Calculations on the sodium copper nickel fluoride Na4CuNiF8 (space group I4/mcm) with PBE+U yield a formation enthalpy of -2.56 eV atom⁻¹. With PBEsol, we obtain for the lead zinc selenide Pb3ZnSe4 (space group P3m1) a formation enthalpy of -0.37 eV atom⁻¹. With PBE, we obtain for the lanthanum yttrium scandium oxide La2YScO6 (space group P3m1) a formation enthalpy of -3.40 eV atom⁻¹. Calculations on C3 Si2 (space group R3m) with PBE yield a formation enthalpy of 0.45 eV atom⁻¹. Calculations on intermetallic Ba2NdIn (space group Fm-3m) with PBE yield a formation enthalpy of 0.09 eV atom⁻¹. Calculations on L12 Pt3Zn with PET-OMAD-S (machine-learned potential) yield a formation enthalpy of -0.32 eV atom⁻¹. Calculations on S1 Se1 Zr1 (space group P3m1) with LDA yield a formation enthalpy of -1.52 eV atom⁻¹. With r2SCAN+rVV10, we obtain for rock-salt GeTe (remark: doubtful: it includes the strain energy of another functional's geometry) a formation enthalpy of -0.02 eV atom⁻¹. When GeTe (R3m) is measured, the formation enthalpy is -49.5 kJ/mol (powder, 298 K). With PBEsol, we obtain for stishovite (SiO2) (space group P4_2/mnm) a formation enthalpy of -2.73 eV atom⁻¹. As measured, it has a formation enthalpy of -874.4 kJ/mol, or -3.0207 eV/atom (stishovite, 298 K). Calculations on B3AsSb2 (space group I-4m2) with AM05 yield a formation enthalpy of 0.29 eV atom⁻¹. Calculations on MnP-type FeAs (space group Pnma) with PBE yield a formation enthalpy of -0.21 eV atom⁻¹. As measured, it has a formation enthalpy of -43.51 kJ/mol (westerveldite, 298.15 K). With r²SCAN, we obtain for H2 O6 Te1 Ti1 (space group R-3) a formation enthalpy of -1.51 eV atom⁻¹. With optB88-vdW, we obtain for ZnLa2P2Te (space group P-6m2) a formation enthalpy of -1.02 eV atom⁻¹. With PET-MAD-S 1.6 (machine-learned potential), we obtain for the aluminum indium nitride AlInN2 (space group P3m1) a formation enthalpy of -0.77 eV atom⁻¹. Calculations on half-Heusler HfPtGe (space group F-43m) with PBE yield a formation enthalpy of -0.97 eV atom⁻¹. Calculations on the cadmium mercury selenide Cd5HgSe6 (space group P-3m1) with PBEsol yield a formation enthalpy of -0.41 eV atom⁻¹. With RPBE, we obtain for the scandium cobalt indium nitride ScCo6InN2 (space group P4/mmm) (remark: doubtful: it includes the strain energy of another functional's geometry) a formation enthalpy of -0.07 eV atom⁻¹. Calculations on the tungsten molybdenum selenide WMoSe6 (space group P4/mmm) with LDA yield a formation enthalpy of 0.24 eV atom⁻¹. With MACE-MPA-0 (machine-learned potential), we obtain for Ge1 Si1 Sn2 (space group Pm) a formation enthalpy of 0.10 eV atom⁻¹. With WC, we obtain for As5 In8 P3 (space group Pm) (remark: doubtful: it includes the strain energy of another functional's geometry) a formation enthalpy of -0.20 eV atom⁻¹. Calculations on intermetallic Al3Pt2 (space group P-3m1) with PBE yield a formation enthalpy of -0.98 eV atom⁻¹. In experiments on it, the formation enthalpy is -475 kJ/mol (quoted from the de Boer and Pretorius compilations). Calculations on ZnSiPAs (space group P3m1) with PBEsol yield a formation enthalpy of -0.15 eV atom⁻¹. With PET-OMAD-S (machine-learned potential), we obtain for ScBN2 (space group R3) a formation enthalpy of -1.18 eV atom⁻¹. With PBE+D3(BJ), we obtain for the gallium antimonide GaSb (space group Pa-3) (remark: doubtful: it includes the strain energy of another functional's geometry) a formation enthalpy of -0.04 eV atom⁻¹. In experiments on GaSb (F-43m), the formation enthalpy is -41.8 kJ/mol (298 K).